Simulation summary

HSE gives Zn2SSe in P-4m2, tetragonal a calculated energy band gap of 2.68 eV.
HISS+SOC predicts that ZrTaAg in P4/nmm, tetragonal has a mean density of states in a window of roughly ±0.2 eV centred on EF of 0.728 states/eV per atom.
GGA-PBEsol gives Pb2ZnO3 in Immm, orthorhombic a mean atomic volume of 15.3 A^3/atom.
r²SCAN gives Zn4SeS2Te in Cm, monoclinic (+3.6% uniaxial strain along [100]) (remark: without LO-TO splitting) a highest Γ-point phonon frequency of 285 cm^-1.
As measured, Y2Ge2O7 (P41212) has a refractive index of 1.84. G0W0+BSE predicts that Y2Ge2O7 in C2/m, monoclinic has a binding energy of the first direct exciton of 0.716 eV, an E_opt (first bright exciton) of 6.204 eV and a n_BSE(589 nm) of 1.777.
HSE gives TaNi in P4/nmm, tetragonal a mean density of states in a window of roughly ±0.2 eV centred on EF of 0.413 states/eV per atom and an average Fermi velocity of 5.692 10⁵ m/s.
PBEsol+SOC predicts that CoNi2Ga in P4/mmm, tetragonal has a mean density of states in a window of roughly ±0.4 eV centred on EF of 1.214 states/eV per atom, a maximum local spin moment of 1.308 Bohr magnetons and a maximum magnitude of the site-projected orbital moment of 0.100 Bohr magnetons.
GGA-PBEsol predicts that Ni2CuIn in I-4m2 has a bulk resistivity at room temperature of 6.9 μΩ cm.
GGA-PBEsol gives Cs2SnP2 in Ibam, orthorhombic a mean atomic volume of 36.2 A^3/atom.
GGA-PBEsol predicts that GeSi6C7 in I-4m2, tetragonal has a harmonic average of the effective mass of holes over crystal directions of 0.493 mₑ, a Voigt–Reuss–Hill shear modulus of 180.7 GPa, a modulus of elasticity (Hill average) of 424.1 GPa, a stiffness matrix element C11 of 493.1 GPa and a stiffness matrix element C12 of 23.26 GPa.
HSE gives Cs2KMoBrF5 in I4mm, tetragonal a maximum phonon frequency at Γ (simulation cell) of 479.4 cm^-1.
LDA gives In2Ga2N3As in Pmm2 (+1.2% biaxial strain in the (010) plane) a mean density of states in a window of roughly ±0.2 eV centred on EF of 0.115 states/eV per atom, an E_strained − E_unstrained of 3.177 meV per atom and a mean biaxial stress (tension positive) of 2.674 GPa.
r²SCAN gives SbSO in I4/mmm (-2% uniaxial strain along [110]) a calculated energy band gap of 0.00 eV.
GGA-PBEsol gives YGe2TaO8 in I-4, tetragonal (remark: doubtful) a harmonic average of the effective mass of holes over crystal directions of 1.533 mₑ.
When LaOBr (P4/nmm) at ambient pressure is measured, the band gap is 5.35 eV (powder, diffuse reflectance). M06-2X gives LaOBr in P4/nmm, tetragonal (at 1 GPa) a calculated energy band gap of 7.89 eV.
EAM (force field) predicts that Ag5Cu3 in P4/mmm, tetragonal (-0.75% uniaxial strain along [110]) (remark: without LO-TO splitting) has a highest Γ-point phonon frequency of 235 cm^-1.
PET-OMAD-S (machine-learned potential) predicts that PdAu2In in P4/mmm, tetragonal has an E_form of -0.29 eV/atom.
PET-MAD-S 1.6 (machine-learned potential) gives YRhGe3 in I4mm a Voigt–Reuss–Hill shear modulus of 28.83 GPa, a modulus of elasticity (Hill average) of 78.83 GPa, a stiffness matrix element C11 of 126.1 GPa, a stiffness matrix element C12 of 89.47 GPa, a stiffness matrix element C13 of 75.21 GPa and a stiffness matrix element C33 of 159.3 GPa.
MACE-MPA-0+D3(BJ) (machine-learned potential) gives HfPt2O6 in P-31m, trigonal (remark: without LO-TO splitting) a highest Γ-point phonon frequency of 727 cm^-1.
r²SCAN predicts that Hf3NbC2N2 in Cmmm, orthorhombic has a calculated energy band gap of 0.00 eV.
r2SCAN+rVV10 gives TiNi2Pb in Fm-3m, cubic (on the lattice of TiNi2Sn) a net magnetization of 0.00 μB/atom.
r²SCAN gives SrPdCuGe2 in I-4m2, tetragonal (at 16 GPa) a lowest q = 0 optical phonon frequency ν_opt (minus sign if imaginary) of 70.00 cm^-1.
GGA-PBEsol predicts that Pt4NiHg in P4/mmm, tetragonal (remark: doubtful) has a net magnetization of 0.23 μB/atom.
EAM (force field) predicts that gamma′-Ni3Al in Pm-3m, cubic (+2% uniaxial strain along [001], other dimensions held) has an E_strained − E_unstrained of 3.487 meV per atom and a tension-positive uniaxial stress of 5.118 GPa.